DFT results

[HSE06] CrInSr3O6 [#167]: theoretical smallest direct gap = 3.95 eV
[HSE06] Mn3O2(BO3) [P2/m]: theoretical smallest direct gap = 1.02 eV
[HSE06] Fe6O7F5 [#5]: theoretical smallest direct gap = 2.16 eV
[HSE06] NpLa2Tl3Se6 [#12]: theoretical smallest direct gap = 2.02 eV
[HSE06] SmPr2LaO4Se3 [#38] (remark: 4f levels left out): theoretical smallest direct gap = 2.29 eV
[HSE06] Mn5Si4O14 [P-1]: theoretical smallest direct gap = 2.25 eV
[HSE06] Sn3PO4F3 [#146]: theoretical smallest direct gap = 4.92 eV, theoretical E_g (with SOC) = 4.86 eV, theoretical direct gap E_g,dir with spin-orbit coupling included = 4.87 eV [expt.: optical gap 4.31 eV (at room temperature, by diffuse reflectance, on a powder)]
[HSE06] CoLaB3O7 [#67]: theoretical smallest direct gap = 4.17 eV